First-principles data

## Y₂Ni₂In₃ (space group C2/m)
r2SCAN results
calculated VBM–CBM gap: 0.0 eV

## Ca2ScInO (space group P4/mmm)
r2SCAN results
calculated VBM–CBM gap: 0.0 eV

## RbNaGa2Cl8 (space group R-3)
HSE06 results
calculated VBM–CBM gap: 6.1 eV

## YCo₄Ge₆ (space group I4̄2m)
r2SCAN results
calculated VBM–CBM gap: 0.0 eV

## Nd₄RhBr₅ (space group C2/m)
HSE06 results
remark: 4f levels left out
calculated VBM–CBM gap: 0.0 eV

## KNa4SnSb3 (space group P21/c)
HSE06 results
calculated VBM–CBM gap: 0.9 eV

## Rb₂CeSc₂Se₆ (space group C2/m)
HSE06 results
calculated VBM–CBM gap: 1.9 eV

## Bi24V2O41 (space group P222)
r2SCAN results
calculated VBM–CBM gap: 2.1 eV

## In₂S₃ (space group I4₁/amd)
HSE06 results
calculated VBM–CBM gap: 1.9 eV
experiment: band gap 2.0 eV (β, direct)

## RbNaScF5 (space group C2/c)
HSE06 results
calculated VBM–CBM gap: 8.8 eV

## LiPm2FeO6 (space group R-3)
HSE06 results
remark: 4f levels left out
calculated VBM–CBM gap: 2.6 eV

## CaPd₂Sb₂ (space group P4/nmm)
HSE06 results
calculated VBM–CBM gap: 0.0 eV

## GeAs2Te4 (space group R-3m)
GW (G0W0@HSE06) results
calculated VBM–CBM gap: 0.5 eV

## Li₂ScPuO₆ (space group R3)
r2SCAN results
calculated VBM–CBM gap: 1.9 eV

## double perovskite Ba2MnWO6 (space group Fm-3m)
GW (G0W0@r2SCAN) results
calculated VBM–CBM gap: 3.2 eV

## trirutile-type Bi₂MgO₆
GW (G0W0@HSE06) results
calculated VBM–CBM gap: 1.6 eV
experiment: optical gap 1.8 eV (at an unstated temperature, on a degenerate n-type polycrystal)